| Formula | Space group | Theory | Remark | Formation energy [eV atom⁻¹] | experiment |
|---|---|---|---|---|---|
| Co2Te3O8 | C2/c | PBE+U | - | -1.49 | formation enthalpy -1514 kJ/mol (powder, 298.15 K, acid-solution calorimetry in 5 N HCl) |
| ordered TiS1.75Te0.25 | R3m | PBEsol | - | -1.25 | - |
| TiNiGe (titanium nickel germanide) | Pnma | MACE-MPA-0 (machine-learned potential) | - | -0.68 | - |
| InAlN2 | P-4m2 | LDA | - | -0.93 | - |
| CrVS2Se2 | P3m1 | rev-vdW-DF2 | - | -0.76 | - |
| ordered InSb0.5As0.5 | P-4m2 | PBE+D3(BJ) | - | -0.10 | - |
| intermetallic TaRu2 | Fd-3m | SevenNet-0 (machine-learned potential) | - | -0.15 | - |
| lithium zinc nitride | P-43m | LDA | - | -0.45 | LiZnN (F-43m): formation enthalpy -137 kJ/mol (powder, high-temperature oxide melt drop solution calorimetry) |
| Cu3Cl2Br | Immm | revPBE | - | -0.17 | - |
| Y2GeTiO6 | R32 | PBEsol | - | -2.69 | - |
| TiC2O6 | C222 | SevenNet-0 (machine-learned potential) | - | -1.58 | - |
| BaCuP (barium copper phosphide) | P6_3/mmc | PBEsol | - | -0.77 | - |
| Pb3HfTi2O9 (lead hafnium titanium oxide) | P4mm | PBE | - | -2.36 | - |
| MgGa2Se4 | I-42m | PBE | - | -0.77 | - |
| NbW3S8 (niobium tungsten sulfide) | Pmm2 | r2SCAN | doubtful: it includes the strain energy of another functional's geometry | -0.95 | - |
| Hf3TiCN3 | I4mm | PBEsol | - | -1.92 | - |
| Zn6SnPbO2 (zinc tin lead oxide) | Fm-3m | LDA | doubtful: it includes the strain energy of another functional's geometry | -0.12 | - |
| GeInSbS4 | R3m | r²SCAN+rVV10 | - | -0.46 | - |
| Hf3Co5B2 (hafnium cobalt boride) | P4/mbm | PBE | - | -0.57 | - |
| intermetallic Ti5Mn2Os21 | P-3m1 | PBE | - | -0.09 | - |
| TaTi2PtSi4 | Pmmm | PBEsol | - | -0.49 | - |
| fluorite-type SiO2 | Fm-3m | PBE | - | -1.51 | SiO2 (alpha quartz, P3121): formation enthalpy -910.94 kJ/mol |
| BaB12Si | P4/mmm | SevenNet-l3i5 (machine-learned potential) | - | 0.03 | - |
| CdHgAsCl | P3m1 | MACE-MPA-0 (machine-learned potential) | - | -0.29 | - |